We ran vdW-DF-cx on FeZn (space group P4/mmm) and found that its mean density of states in a window of roughly ±0.2 eV centred on E_F is 0.493 states/eV per atom, its ⟨v_F⟩ is 4.638 10⁵ m/s, its spin polarization near the Fermi level is -36.36 % and its maximum atom-resolved spin moment is 2.339 Bohr magnetons.

When Zn3Cr (space group I4/mmm) (alternating spin-up and spin-down (100) planes) is calculated with GGA-PBEsol, the atomic volume is 13.6 Å³ per atom.

We ran r2SCAN meta-GGA on La3Si4Sn2 (space group C2/m) and found that its average distance from the Si site to its 3 nearest neighbors is 2.528 Å.

When CdNa2GeS4 (space group Pmn21) is calculated with PET-MAD-S 1.6 (machine-learned potential), the atomic volume is 25.2 Å³ per atom.

We ran HSE06 hybrid DFT on TiVS2Se2 (space group P-3m1) (on the lattice of HfVS2Se2) and found that its maximum atom-resolved spin moment is 1.427 Bohr magnetons.

When ZrHfSi2O8 (space group P-42m) is calculated with HSE06 hybrid DFT, the mass density is 6.187 g cm⁻³, the mean nearest-neighbour (NN) spacing is 1.855 Å, the a-axis length is 4.656 Å, the cell parameter along the c axis is 5.620 Å and the average distance from the Si site to its 4 nearest neighbors is 1.789 Å.

When CoPd2Hf (space group P4/mmm) is calculated with PBEsol+SOC, the mean density of states in a window of roughly ±0.2 eV centred on E_F is 0.706 states/eV per atom, the maximum atom-resolved spin moment is 0.822 Bohr magnetons and the magnitude of the largest atomic orbital magnetic moment is 0.055 Bohr magnetons.

We ran r2SCAN meta-GGA on nevskite (BiSe) (space group P-3m1) (remark: doubtful: it includes the strain energy of another functional's geometry) and found that its enthalpy of formation is -0.35 eV atom⁻¹. Experimentally, it has a formation enthalpy of -48.1 kJ/mol (298.15 K, direct synthesis calorimetry).

When C16H4F6P2Te2 (space group P-1) is calculated with HSE06+D3, the electron effective mass m* is 4.63 mₑ.

We ran PET-OMat-S (machine-learned potential) on ZnNi9Si2 (space group P4/mmm) and found that its Voigt–Reuss–Hill shear modulus is 88.65 GPa, its E_Hill is 232.2 GPa, its elastic constant C11 is 275.7 GPa, its elastic constant C12 is 166.3 GPa, its elastic constant C13 is 167.1 GPa and its elastic constant C33 is 276.4 GPa.

We ran GGA-PBEsol on TlSr3 (space group P4/mmm) (lattice parameters set to Sr3Al values) (remark: doubtful) and found that its mean density of states in a window of roughly ±0.2 eV centred on E_F is 1.046 states/eV per atom and its ⟨v_F⟩ is 2.836 10⁵ m/s.

We ran r2SCAN meta-GGA on Mg14Si5O24 (space group Pbam) (+2% biaxial strain in the (001) plane) and found that its atomic volume is 10.0 Å³ per atom. Measurements on unstrained Mg14Si5O24 (Pbam) find a volume of 9.72 Å³/atom (diffraction).

We ran PET-MAD-S 1.6 (machine-learned potential) on Ga4AsBi3 (space group R3m) and found that its enthalpy of formation is -0.08 eV atom⁻¹.

We ran GGA-PBEsol on ZrNaPO5 (space group C2/c) (+1.2% (001) biaxial strain) (remark: doubtful) and found that its m_h* (harmonic average over directions) is 0.862 mₑ.

When PtFeHf2Sb2 (space group I-42d) (-2.4% (001) biaxial strain) is calculated with AK13, the computed electronic band gap is 1.39 eV.

We ran SCAN on Al4HgAs4Se (space group R3m) and found that its electron effective mass m* is 0.12 mₑ.

We ran AM05 on Au7LaO12 (space group Im-3) (remark: doubtful: it includes the strain energy of another functional's geometry) and found that its enthalpy of formation is -0.47 eV atom⁻¹.

When Ruddlesden–Popper bilayer strontium ruthenate (space group I4/mmm) (-2% (110) biaxial strain) is calculated with r2SCAN meta-GGA, the mean density of states in a window of roughly ±0.4 eV centred on E_F is 0.236 states/eV per atom, the spin polarization near the Fermi level is -80.33 %, the maximum atom-resolved spin moment is 1.236 Bohr magnetons and the average in-plane stress (tensile positive) is -6.003 GPa.

We ran DFT-LDA on Al2CuInO4 (space group P-6m2) (under uniaxial strain of -1.5% in the [11-20] direction) (remark: doubtful: the result may owe much to the strain of another method's geometry) and found that its computed electronic band gap is 0.00 eV.

We ran TPSS on ZrS3 (space group Cmcm) (at 1.5 GPa) and found that its electron effective mass m* is 0.73 mₑ.

When Cu4Ni3Ir (space group Cmm2) is calculated with DFT-LDA, the total magnetic moment per atom is 0.07 μ_B/atom.

When lanthanum niobate (LaNbO4) (space group I41/amd) (lattice parameters set to LuNbO4 values) is calculated with DD-r²SCANH, the computed lowest direct bandgap is 6.988 eV. In experiments on unstrained LaNbO4 (monoclinic fergusonite, C2/c), the band gap is 4.35 eV (powder, UV-vis diffuse reflectance).

When Au7PtHf (space group Imm2) is calculated with r²SCAN+SOC, the enthalpy of formation is -0.22 eV atom⁻¹.

When Hg3Cd2S2Se3 (space group Cm) (-3.6% biaxial strain parallel to (100), zero out-of-plane strain) is calculated with HSE06 hybrid DFT, the computed lowest direct bandgap is 0.730 eV.